Computed values

Compound  Symmetry  Functional  Result  lab value
LiAuF4  P2_1/c  r2SCAN+rVV10  mean atomic volume 12.4 A^3/atom  LiAuF4 (C2/c): volume 12.22 Å³/atom (diffraction)
As8O11  P1  G₀W₀@r2SCAN  calculated G0W0 band gap used for the scissor correction of the spectrum 4.33 eV; calculated QP gap at the G0W0 level 4.33 eV  -